First-principles data

We ran PBE on the hexagonal Au₃Sc (0001) surface (P6₃/mmc) (film thickness 4.8 Å) and found that its surface energy per unit area is 0.9 J m⁻².
When a neutral N vacancy (site 4 of 4) in Zn2SnGeN4 (Pc) (32-atom cell, from the pure elements) is calculated with r2SCAN (remark: doubtful: it includes the strain energy of another functional's geometry), the ΔEf is 2.4 eV.
We ran r2SCAN on fluorite-type H₂Ti and found that its atomic volume is 7 Å^3/atom. In the lab, H2Ti (Fm-3m) shows a volume of 7.42 Å³/atom (diffraction).
When a 2D sheet of orthorhombic Cu₂O₄S (Fddd) (1 monolayer) is calculated with PET-OMat-S+D3(BJ) (machine-learned potential), the cleavage energy is 0.6 J m⁻².
We ran LDA+U on the monoclinic Ge₂O₆Ti (001) surface (C2) (film thickness 17.6 Å) (remark: doubtful: it includes the strain energy of another functional's geometry) and found that its surface energy per unit area is 0.4 J m⁻².
We ran LDA on the (001) surface of galena (PbS) (Fm-3m) (9.0 Å film) and found that its calculated minimum vertical band gap is 0.921 eV. In the lab, bulk PbS (rocksalt, Fm-3m) shows a smallest direct gap of 0.41 eV (300 K, direct).
When the monoclinic GeSi₃ (100) surface (C2) (13.5 Å slab, dangling bonds saturated with H) is calculated with PBE, the distance between the slab's top and bottom atomic planes, not counting H is 11.40 angstrom and the smallest separation between two non-hydrogen atoms is 2.317 angstrom.
We ran HSE06 on a 2D sheet of Mo₂S₄SeTeW and found that its calculated band gap Eg is 2.2 eV.
We ran PBE on vanadium on the Ga site in rhombohedral F₃Ga (substitution level 1/8) and found that its substitutional energy is -0.9 eV.
We ran PBEsol+D3(BJ) on the rhombohedral HgTe₂Zn (112̄0) surface (R3m) (film thickness 9.0 Å) and found that its calculated band gap Eg is 1.1 eV.
When rhombohedral Br₂I₂PbSn (R3m) is calculated with PBE+D3(BJ), the lattice constant a is 4.440 angstrom and the lattice constant c is 39.85 angstrom.
We ran PBEsol on rhombohedral Fe₄S₇Te (R3) (remark: doubtful: it includes the strain energy of another functional's geometry) and found that its excess enthalpy over a mechanical mixture of Pa3̄ FeTe₂ and Pa3̄ FeS₂ is 93.46 meV per atom.
We ran r2SCAN on monoclinic Mg₅O₆Zn (C2/m) and found that its lattice constant a is 15.46 angstrom, its cell length b is 2.977 angstrom and its lattice constant c is 5.154 angstrom.
When rock-salt BaSe (Fm3̄m) is calculated with PBE+D4, the atomic volume is 36 Å^3/atom. Experimentally, it has a volume of 35.94 Å³/atom (diffraction).
We ran PBE on a slab cut parallel to the (001) plane of SSr (roughly 12 Å in thickness, outermost Sr sites occupied by Pb) and found that its calculated minimum vertical band gap is 1.463 eV.
We ran LDA on the (10-11) surface of ThCu2 (P6/mmm) (10.1 Å film) (remark: doubtful: it includes the strain energy of another functional's geometry) and found that its surface energy per unit area is 1.4 J m⁻².